Simulation summary

crystal & space group & functional & calculated energy gap [eV] & observed \\
\hline
BaHgGeSe4 & Ama2 & r2SCAN & 1.64 & band gap 2.49 eV (powder) \\